r²SCAN gives the (011̄2) Nd₄O₅Se surface in P3̄m1 a surface energy of 0.76 J/m². r²SCAN gives strontium beryllium bismuth hydride (SrBeBiH) in P3̄m1 a magnetic moment of 0.00 μB per atom. r²SCAN predicts that GdGaAl₂₂Ge₆O₄₈ in P1 has a formation energy of -2.92 eV per atom. HSE06, as a correction to r²SCAN+rVV10 predicts that the (0001) surface of LaBi3O9 in P-31m has an ionisation energy by HSE06 of 10.04 eV and an electron affinity by HSE06 at the most stable face of 8.22 eV. HSEsol gives PbCu₁₆Hg₈Si₇Te₃₂ in P4̄2m a volume of 27.8 Å³ per atom. r²SCAN+rVV10 predicts that GaAlSeS₂ in P3c1 has a barrier to sliding of 0.37 meV/Å². HSE predicts that LiMg3Ti7SiO16 in P1 has a largest atomic moment of 0.67 μB, a magnetisation of 0.00 T and a lead of parallel spins over the best other order of -8 meV per magnetic atom. r²SCAN+rVV10 predicts that Hg₃Te₂Se in Imm2 has a magnetic moment of 0.00 μB per atom. r²SCAN+rVV10 gives promethium cadmium fluoride (PmCd₂F₇) in P6₃/mmc a volume of 12.9 Å³ per atom. r²SCAN gives gallium tantalum oxide (GaTaO₄) in I4₁md (remark: no self-trapped carrier was found) an electron self-trapping energy of 0.00 eV. r²SCAN predicts that Ga₅V₄O₁₆(AsO₄)·H₂O in P1 has a volume of 16.8 Å³ per atom. r²SCAN+rVV10 gives lithium indium oxide (LiInO₂) in R3̄m a formation energy of -1.98 eV per atom. r²SCAN+rVV10 predicts that the (100) surface of LiGaSe2 in P-4m2 has a surface energy of 0.68 J/m². r²SCAN+D4 predicts that rhombohedral GeSe in R3m has a volume of 23.2 Å³ per atom. In experiments on GeSe (Pnma), the volume is 22.57 Å³/atom (diffraction). r²SCAN predicts that the (001) surface of Ru2Al2Si in I4/mmm has a surface energy of 1.74 J/m². r²SCAN predicts that the Nb-Zn-Al compound NbZnAl₂ in I4/mmm has a formation energy of -0.30 eV per atom. r²SCAN predicts that BaLaThSc₂SiSbS in P4/nmm (remark: the magnetic order is undecided) has a largest atomic moment of 0.43 μB, a magnetisation of 0.11 T, a size of the spin polarisation at Fermi level of 29 % and a lead of parallel spins over the best other order of 1.7 meV per magnetic atom. r²SCAN predicts that the (001) surface of Ir3GeSi2 in Pnma has a work function of 4.64 eV. r²SCAN gives a neutral missing sulfur atom in copper thorium sulfide (Cu₂Th₃S₇) in P6₃ a change of the net moment by a vacancy of 0.00 μB. r²SCAN predicts that the (110) surface of Tm-Ru compound TmRu in Pm3̄m has a work function of 3.87 eV. r²SCAN gives the (101̄2) surface of aluminum zirconium nitride (AlZr₄N₃) in P6₃/mmc a surface energy of 1.97 J/m². r²SCAN+U, scaled to measurement gives Ca₁₂Hf₅GeO₂₄ in P1̄ an energy of Mn²⁺'s emission from r2SCAN+U of 1.63 eV. r²SCAN+rVV10 predicts that NaLiBi₂Te₂Se₂ in R3̄m has a magnetic moment of 0.00 μB per atom. r²SCAN+rVV10 gives the (001) surface of Pb2SF2 in I4/mmm (remark: may be polar) a surface energy of 1.45 J/m². r²SCAN gives CaLaAlTiO₆ in Pc a volume of 11.1 Å³ per atom. the study of a defect (r²SCAN, against HSE06's band edges) gives chlorine substituting for sulfur in sodium lead sulfide (Na₂PbS₂) in P3̄m1 a defect's formation energy in mid-gap, under the growth that favours it of -0.03 eV. r²SCAN gives the Hf-Ta-Os-Sn compound HfTaOsSn in P4/nmm a formation energy of -0.32 eV per atom. r²SCAN gives nickel indium oxide (Ni₂In₂O₇) in Fd3̄m a magnetic moment of 0.00 μB per atom. HSE predicts that scandium niobium fluoride (Sc₄Nb₄F₂₇) in I4/mmm has a calculated band gap of 0.00 eV. r²SCAN+rVV10 gives the (103) surface of Na5Bi6Te12 in P2/m a surface energy of 0.34 J/m². the study of doping limits (r²SCAN, against HSE06's band edges) gives MgCd3O4 in Pmn21 a p-type doping limit above the valence-band top of 0.49 eV and a n-type doping limit below the conduction-band bottom of -2.09 eV. r²SCAN gives the Nd-Pt compound Nd₇Pt₃ in P6₃mc (remark: 4f moments left out) a magnetic moment of 0.00 μB per atom.